First-principles data

MACE-MPA-0 (machine-learned potential) gives Pb2CuTeO6 [Fm-3m] (remark: doubtful: it relaxed to a cell whose proportions differ from the given one's by over 8%) an average volume per atom of 13.6 Å3/atom.
RPBE gives B2 YRh [Pm-3m] (remark: without LO-TO splitting) a highest optical phonon frequency at Γ of 134 cm-1.
PET-OMAD-S (machine-learned potential) gives TiNbRu4Al2 [P4/mmm] ((001)-plane biaxial strain: +2%) an energy difference ΔE with respect to the unstrained lattice of 14.16 meV per atom and a mean in-plane stress σ∥ (positive = tensile) of 7.922 GPa.
DFT-PBE gives fluorite-type PtSn2 a formation energy from the elements of -0.44 eV/atom.
DFT-PBEsol gives FeB2N3 [R32] (AFM stacking of FM (10-10) layers) a density of 3.793 g cm⁻³ and a nearest-neighbor distance averaged over all atoms of 1.509 angstrom.
revTPSS predicts that β-Ge3N4 [P63/m] (initial structure: P63) has an average volume per atom of 12.8 Å3/atom.
GW (G0W0@PBE) gives Zn2HfSiO6 [R3] a computed energy band gap of 5.37 eV.
SCAN predicts that BiAsSe4 [Cm] has an average volume per atom of 27.1 Å3/atom.
PBE+D3(BJ) predicts that wurtzite HgS (remark: without LO-TO splitting) has a highest optical phonon frequency at Γ of 281 cm-1. In experiments on HgS (P3121), the highest zone-centre phonon is 342 cm⁻¹ (Raman and infrared spectroscopy).
DFT (LDA) predicts that a two-dimensional crystal of PbO has an ionization potential of 4.96 eV.
PET-OMat-S+D3(BJ) (machine-learned potential) gives Ga5PAs4 [Cm] a modulus of rigidity (Hill average) of 39.92 GPa, an E_VRH of 100.2 GPa, a Poisson's ratio (Hill) of 0.256, a HV (empirical estimate) of 6.027 GPa, an isotropic aggregate VP of 4.909 km s⁻¹ and a transverse elastic wave velocity in the polycrystal of 2.813 km s⁻¹.
MS2 predicts that TiSiO4 [P2/c] (4 GPa) (remark: doubtful) has a harmonic average of the effective mass of holes over crystal directions of 1.656 m_e.